Simulation summary

GeSi11 (Cm, monoclinic), (001) in-plane biaxial strain of -0.8% by DFT (LDA) → elastic strain energy 1.552 meV per atom, mean in-plane normal stress in the tension-positive convention -1.590 GPa
rock-salt HfN (Fm-3m, cubic) by DFT-PBE → electronic density of states at the Fermi level N(EF) 0.315 states/eV per atom, ⟨vF⟩ 10.64 10⁵ m/s
MgTiO3 (P4mm), on the lattice of MgHfO3 by PBE+U → calculated lowest direct bandgap 3.821 eV [experiment: unstrained MgTiO3 (geikielite, R-3): band gap 3.7 eV]
HfSiCSn (Cm, monoclinic), under 0.5 GPa pressure by revPBE → calculated VBM–CBM gap 0.00 eV
Sc2InN3 (I4/mmm, tetragonal) by WC → cell volume per atom 11.7 Å³ per atom
Ti2HgO2 (P4mm, tetragonal) by DFT (LDA) (remark: doubtful: it relaxed to a cell whose proportions differ from the given one's by over 8%) → cell volume per atom 15.4 Å³ per atom
KOs2S6 (Fd-3m) by MACE-MPA-0 (machine-learned potential) → cell volume per atom 23.3 Å³ per atom
Ru2HgSi (P4/mmm, tetragonal), under uniaxial strain of -1.2% in the [110] direction by DFT-PBE → electronic DOS in a window of about ±0.2 eV centered on the Fermi energy 1.070 states/eV per atom, ⟨vF⟩ 3.160 10⁵ m/s
LiScAuSn (F-43m, cubic) by DFT-r2SCAN → electronic DOS in a window of about ±0.2 eV centered on the Fermi energy 0.502 states/eV per atom, ⟨vF⟩ 4.458 10⁵ m/s
Sn3N4 (P31c, trigonal) by DFT-PBEsol (remark: doubtful: the gap is so narrow that the bands may be inverted) → me* 0.09 mₑ
CrZn3As2Cl2 (Cmm2) by DFT (LDA) → electronic DOS in a window of about ±0.2 eV centered on the Fermi energy 0.254 states/eV per atom, spin polarization near the Fermi level 78.08 %, largest atomic spin magnetic moment 3.538 Bohr magnetons
β-GaN, under 4 GPa pressure by DFT-PBEsol → cell volume per atom 11.1 Å³ per atom [experiment: GaN (P63mc) at ambient pressure: volume 11.52 Å³/atom (diffraction)]
Cd3SSe2 (I-4m2, tetragonal) by PBE0 → calculated lowest direct bandgap 2.343 eV
orthorhombic perovskite SrZrO3 (Pnma, orthorhombic) by HSEsol → calculated VBM–CBM gap 5.32 eV
W2O3Se3 (Cmm2) by DFT-PBEsol → cell volume per atom 26.3 Å³ per atom
Te-I by PET-OMat-S (machine-learned potential) → compression modulus 25 GPa [experiment: bulk modulus 24 GPa]
ordered Mg0.75Zn0.25Te (R-3m, rhombohedral) by PET-OMat-S (machine-learned potential) → E_f -0.64 eV per atom
ordered Sn0.5Si0.25Ge0.25S2 (Pmmm, orthorhombic) by MACE-MPA-0 (machine-learned potential) → cell volume per atom 21.9 Å³ per atom
ordered Hf0.5Zr0.5GeO4 (Cm, monoclinic) by DFT-PBEsol → hole effective mass (harmonic mean over directions) 2.577 mₑ, modulus of rigidity (Hill average) 58.68 GPa, Young's modulus (Voigt–Reuss–Hill average) 158.9 GPa, Voigt-Reuss-Hill Poisson ratio ν_VRH 0.354, polycrystalline longitudinal sound velocity 6.615 km s⁻¹
KLiNb2O6 (R3) by WC → cell volume per atom 15.3 Å³ per atom
ordered Zr0.5Ti0.5 (Pm-3m, cubic), under 10 GPa pressure by DFT (LDA) → electronic DOS in a window of about ±0.2 eV centered on the Fermi energy 1.805 states/eV per atom, ⟨vF⟩ 3.544 10⁵ m/s
VHf2NbC4 (Pmmm) by DFT-r2SCAN → a-axis length 3.182 Å, b lattice parameter 4.479 Å, lattice parameter c 6.353 Å, theoretical density 10.07 g/cm³, average nearest-neighbor distance 2.227 Å, minimum first-shell coordination distance d_min of V 2.216 Å
ordered Zr0.5Ti0.5O2 (P2_12_12, orthorhombic), (010) in-plane biaxial strain of -1.5% by DFT-PBE → largest Zr–ligand distance in the first coordination shell 2.205 Å, strain perpendicular to the (010) plane 1.343 %
hcp Zn (P6_3/mmc, hexagonal) by WC+SOC (remark: doubtful) → electronic DOS in a window of about ±0.2 eV centered on the Fermi energy 0.178 states/eV per atom